Compound, Symmetry, System, Theory, Remark, Result, experiment
Nb₂SrBa₃O₉, P-3m1, (10-10)-plane biaxial strain: -4.5%, PBEsol, -, theoretical electronic band gap 2.83 eV, -
Al₂GaP₂As, P3m1, at 2 gigapascals, r2SCAN, -, a 3.885 Å; cell length c 9.509 Å; ρ 3.482 g/cm3; ⟨d_NN⟩ 2.362 Å; shortest P nearest-neighbour distance 2.350 Å; first-shell P bond distance (max.) 2.368 Å, -
AuCsF₅, C2/m, -, PET-MAD-S 1.6 (machine-learned potential), -, minimum optical phonon frequency ω_min at the Γ point (imaginary modes negative) 69.54 cm^-1, -
CH₂N₄, P1, -, rev-vdW-DF2, -, enthalpy of formation 0.11 eV atom⁻¹, "formation enthalpy = 236 kJ/mol, or 0.3494 eV/atom (quoted from the NIST WebBook)"
Cu₂CsF₃, Immm, -, HSE06, -, theoretical smallest valence-to-conduction band gap at the same k-point 2.499 eV; direction-averaged hole mass m_h (harmonic mean) 4.356 m0; Hill-averaged shear modulus G_H 6.75 GPa; VRH Young's modulus 18.75 GPa; VRH Poisson's ratio 0.389; longitudinal sound speed in the polycrystalline material 2.751 km/s, -
BaSrPd2Si2Ge4, Amm2, -, TPSS, doubtful: it includes the strain energy of another functional's geometry, enthalpy of formation -0.56 eV atom⁻¹, -
Zn₂Li₂AsP, Cm, -1.2% uniaxial deformation along [100], r2SCAN, -, volume per atom 15.6 Å3/atom, -
Zn₂Hg₃STe₄, Cm, -, HSE06, -, average electron effective mass 0.06 m0, -
RuCd2, I4/mcm, -, PBEsol, -, ab-plane ρ × λ 12.34 10⁻¹⁶ Ω m²; c-axis resistivity–mean free path product 6.304 10⁻¹⁶ Ω m², -
Cu₂InYO₄, P-3m1, "superlattice, 1/1 stacking", PBEsol, doubtful, direction-averaged hole mass m_h (harmonic mean) 3.390 m0, -
Mo₂TiNb, Imm2, -, r2SCAN, -, electronic density of states near the Fermi level (within about 0.2 eV) 0.841 states/eV per atom; Fermi-surface average of v_F 4.253 10⁵ m/s; direction-averaged ω_p 5.797 eV; ρ × λ (directional average) 8.272 10⁻¹⁶ Ω m², -
Al₄Rh₂Cu, Cmmm, -, rev-vdW-DF2, -, electronic density of states near the Fermi level (within about 0.2 eV) 0.385 states/eV per atom, -
Cu3O, P-31m, at 6 GPa, LDA (VWN), -, electronic density of states near the Fermi level (within about 0.2 eV) 0.225 states/eV per atom, -
HgAg₂GeS₂Te₂, C2, "-4.5% [010] uniaxial strain, lateral dimensions fixed", mTASK, -, theoretical electronic band gap 0.91 eV, -
Al₄SiC₄, P6₃mc, +2% uniaxial deformation along [1-100], rMGGAC, -, theoretical smallest valence-to-conduction band gap at the same k-point 2.259 eV, "unstrained Al4SiC4 (hexagonal wurtzite-type Al4SiC4, P63mc): smallest direct gap = 3.2 eV (phase modulated spectroscopic ellipsometry)"
BiZn₃Sr₃As₂H₃, R3, at 5 gigapascals, HSE06, -, volume per atom 18.3 Å3/atom, -